DFT results

| crystal | symmetry | system | functional | remark | result | measured |
|---|---|---|---|---|---|---|
| PbAu₃ | Pmmn | - | PBEsol | - | minimum optical phonon frequency ω_min at the Γ point (imaginary modes negative) 21.66 cm^-1 | - |
| ordered Ta₃.₅Nb₀.₅CN | Pm | ε_biax = -1.2% in the (010) plane | r2SCAN | - | largest C–ligand distance in the first coordination shell 2.181 Å; perpendicular strain ε_⊥ along the (010) normal 0.900 % | - |
| Ti₅SiN₈ | I-4 | ε_[100] = -1%, uniaxial | PBE | - | electron effective mass 1.28 mₑ | - |
| Ga₃Sc₂YN₆ | C2/m | - | PBEsol | without LO-TO splitting | top zone-centre optical mode 619 cm^-1 | - |
| ordered HgS₀.₅Se₀.₅ | P-4m2 | - | CHGNet 0.3.0 (machine-learned potential) | - | elastic modulus C44 8.01 GPa; ν_VRH 0.436; longitudinal acoustic velocity (polycrystalline average) 2.657 km s⁻¹; transverse sound velocity v_t of the polycrystalline aggregate 0.892 km s⁻¹; elastic-constant Debye temperature T_D 98.71 K | - |
| ordered Mg₀.₂₅Zn₀.₇₅O | P3m1 | ε_biax = +2% in the (0001) plane | PBEsol | - | perpendicular strain ε_⊥ along the (0001) normal -2.256 % | - |
| sodium bismuth disulfide | R-3m | ε_biax = -0.8% in the (0001) plane | r²SCAN+D3(BJ) | - | cell volume per atom 23 Å³/atom | - |
| Ga₂FeMnF₁₀ | C2/m | - | PBE | - | minimum optical phonon frequency ω_min at the Γ point (imaginary modes negative) 37.06 cm^-1 | - |
| MnHgTe₂ | P-4m2 | - | HSE03 | - | magnetic moment per atom 0.0 Bohr magnetons per atom | - |
| Pt2Si | I4/mmm | - | PBEsol | - | cell volume per atom 15 Å³/atom | volume 15.49 Å³/atom (diffraction) |
| ordered AgIn₀.₅Al₀.₅Se₂ | Aem2 | - | PBE | doubtful: it includes the strain energy of another functional's geometry | total energy with respect to the I-4-ordered phase 32.36 meV atom⁻¹ | - |
| FeSrRbO₃ | Cmce | - | PBE+U | - | magnetic moment per atom 0.0 Bohr magnetons per atom | - |
| TiZrHfN₃ | P3m1 | - | LDA (VWN) | - | average DOS within approximately ±0.2 eV of the Fermi level 0.350 states/eV per atom | - |
| Pb₂GeSe₃ | P-3m1 | ε_biax = -0.5% in the (10-10) plane | MACE-MPA-0 (machine-learned potential) | - | cell volume per atom 27 Å³/atom | - |
| TaSi₄C₅ | P3m1 | under biaxial strain of +1.5% in the (0001) plane, other dimensions fixed | r2SCAN | - | calculated bandgap 0.0 eV | - |
| InAuCoZr | P4mm | - | PBE | - | average DOS within approximately ±0.2 eV of the Fermi level 0.635 states/eV per atom; average v_F 3.525 10⁵ m/s | - |